Calculated properties

| crystal | symmetry | case | functional | remark | result | expt. |
|---|---|---|---|---|---|---|
| In4AsSb3 | Pmm2, no. 25 | - | optPBE-vdW | doubtful: it includes the strain energy of another functional's geometry | energy relative to the I-42m order 1.710 meV/atom | - |
| intermetallic VCr2Mn3 | P4/mmm, no. 123 | +1.12% [001]/[110] shear strain | DFT (PBEsol) | - | density of states within about 0.2 eV of the Fermi level 1.339 states/eV per atom; energy relative to the unstrained cell 0.482 meV/atom; shear stress 1.253 GPa | - |
| C6H8Al2O4 | P-1, no. 2 | uniaxial [001] strain of -1% | rVV10 | - | volume 9.8 Å³ per atom | - |
| PtO2F | C2221, no. 20 | - | DFT (PBEsol) | doubtful | volume 13.6 Å³ per atom | - |
| intermetallic RhCo2Ni9 | P4/mmm, no. 123 | - | MACE-MPA-0 (machine-learned potential) | - | lowest optical phonon at the zone centre (negative if imaginary) 104.7 cm⁻¹ | - |
| C12H8AgN5Se3 | C2 | - | DFT-LDA | doubtful | electron effective mass 0.59 electron masses | - |
| cubic TiS2 | - | (110) in-plane biaxial strain of +1% | DFT (PBEsol) | - | volume 18.8 Å³ per atom | unstrained TiS2 (C2/m): volume 39.12 Å³/atom (diffraction) |
| SnGa4S7 (tin gallium sulfide) | Pc, no. 7 | (001) in-plane biaxial strain of +1% | r2SCAN meta-GGA | - | electron effective mass 0.37 electron masses | - |
| Y2ScAlO6 (yttrium scandium aluminum oxide) | C2/m, no. 12 | - | HSE06 hybrid DFT | - | density 5.111 g/cm³; mean distance to the nearest neighbour 1.983 Å; lattice constant a 9.324 Å; lattice constant b 5.383 Å; lattice constant c 5.374 Å; β of the conventional cell 123.6 ° | - |
| WO3 | Pbcn | -1% biaxial strain in the (001) plane | DFT (PBEsol) | - | electron effective mass 0.37 electron masses | unstrained WO3 (P21/c): electron mass 0.9 m_e (298 K, approximate value) |
| pyrite-type GeN2 | - | (001) in-plane biaxial strain of +1% | r2SCAN meta-GGA | - | density 6.410 g/cm³; mean distance to the nearest neighbour 1.641 Å; shortest distance from N to its first shell of neighbours 1.459 Å; longest distance from N to its first shell of neighbours 1.459 Å; strain normal to the (001) plane -0.465 % | - |
| α-Sn | Fd-3m, no. 227 | - | DFT (PBEsol) | - | density of states within about 0.2 eV of the Fermi level 0.069 states/eV per atom; shear modulus (Hill average) 22.16 GPa; Young's modulus (Hill average) 56.53 GPa; elastic constant C11 62.45 GPa; elastic constant C12 31.69 GPa; elastic constant C44 28.31 GPa | C11 69 GPa (semiconducting form), C12 29 GPa (diamond), C44 36.2 GPa (gray tin); Sn (I41/amd): shear modulus 20.8 GPa, Young's modulus 49.9 GPa (cast) |
| HfO2 | Pbcn | +1.5% uniaxial strain along [001], other dimensions held | DD-RSH-CAM | - | calculated band gap 7.36 eV | unstrained HfO2 (amorphous): band gap 5.7 eV (electron energy loss spectroscopy) |
| C7H8N4Te | P21, no. 4 | P = 3 GPa | SCAN | - | calculated smallest direct gap 1.399 eV | - |
| KNa2VSe4 (potassium sodium vanadium selenide) | I-42m, no. 121 | - | HSE06 hybrid DFT | - | calculated band gap 1.92 eV | - |
| TiIr2Al | Fm-3m | - | DFT-LDA | - | volume 13.8 Å³ per atom | - |
| Cs3KAg2Sb2 (cesium potassium silver antimonide) | Pm, no. 6 | - | HSE06 hybrid DFT | - | electron effective mass 0.33 electron masses | - |
| ScTi2CrO6 (scandium titanium chromium oxide) | R3, no. 146 | - | SevenNet-0 (machine-learned potential) | without LO-TO splitting | highest zone-center phonon 435 cm⁻¹ | - |
| InAl4BAs6 | Cm, no. 8 | - | r2SCAN meta-GGA | - | mean distance from the As site to its first shell of neighbours 2.424 Å | - |
| VNiSi (vanadium nickel silicide) | P-62m, no. 189 | - | SevenNet-l3i5 (machine-learned potential) | not the ground state; without LO-TO splitting | highest zone-center phonon 444 cm⁻¹ | - |
| BaCaCu2As2 (barium calcium copper arsenide) | P-3m1, no. 164 | - | r2SCAN meta-GGA | - | formation energy -0.93 eV per atom | - |
| AgGaSe2 (silver gallium selenide) | Ibam, no. 72 | - | DFT-LDA | - | calculated band gap 1.07 eV | AgGaSe2 (I-42d): band gap 1.8 eV |
| Mg2YBiO6 (magnesium yttrium bismuth oxide) | R3, no. 146 | - | TASK | - | electron effective mass 0.79 electron masses | - |
| Zn5NiSe8 | F-43m | - | MACE-MPA-0 (machine-learned potential) | without LO-TO splitting | highest zone-center phonon 220 cm⁻¹ | - |
| intermetallic Co4PtNi3 | C2/m, no. 12 | (100) in-plane biaxial strain of -0.75% | EAM (force field) | - | energy relative to the unstrained cell 1.425 meV/atom; mean in-plane stress, positive in tension -2.748 GPa | - |
| Zn4PbTe5 (zinc lead telluride) | R-3m, no. 166 | - | DFT (PBEsol) | - | density of states within about 0.2 eV of the Fermi level 0.329 states/eV per atom | - |
| intermetallic Ta4IrRhCo2 | Amm2, no. 38 | - | MACE-MPA-0 (machine-learned potential) | - | volume 15.4 Å³ per atom | - |
| SnPb4S3Se2 | I4/mmm, no. 139 | - | PET-OMat-S (machine-learned potential) | - | elastic constant C44 13.44 GPa; Poisson's ratio (Hill average) 0.286; longitudinal speed of sound in a polycrystal 3.348 km/s; transverse speed of sound in a polycrystal 1.833 km/s; elastic Debye temperature 200.7 K | - |
| Na2Li2IrO4 | C2/m | - | r2SCAN meta-GGA | - | largest spin moment on one atom 0.538 μB | - |
| BaSrZr2O6 (barium strontium zirconium oxide) | Imm2, no. 44 | - | DFT (PBEsol) | - | volume 14.2 Å³ per atom | - |
| Cd2Mg5S7 (cadmium magnesium sulfide) | R3m, no. 160 | - | MACE-MPA-0 (machine-learned potential) | - | bulk modulus 55 GPa | - |
| In5GaN2As4 | Cm | -3% biaxial strain in the (010) plane | r2SCAN meta-GGA | - | energy relative to the unstrained cell 15.94 meV/atom; mean in-plane stress, positive in tension -3.756 GPa | - |